| Crystal | Space group | System | experiment | Theory | Remark | Result |
|---|---|---|---|---|---|---|
| cesium lead bromide CsPbBr3 | I4/mcm | (110) biaxial strain, ε = +0.8% | unstrained CsPbBr3 (Pnma): volume = 39.83 Å³/atom (diffraction) | r²SCAN | - | mean atomic volume 41.2 Å^3/atom |
| Zr4NiPd | I422 | - | - | r2SCAN+rVV10 | - | density of states within about 0.2 eV of the Fermi energy 1.007 states/eV per atom |
| Cs2SnBrI3 | Immm | - | - | GGA-PBEsol | - | lowest optical phonon frequency at Γ (imaginary shown as negative) 15.50 cm⁻¹ |
| La3ZrO | Pm-3m | - | - | AM05 | without LO-TO splitting | highest optical phonon frequency at Γ 318 cm⁻¹ |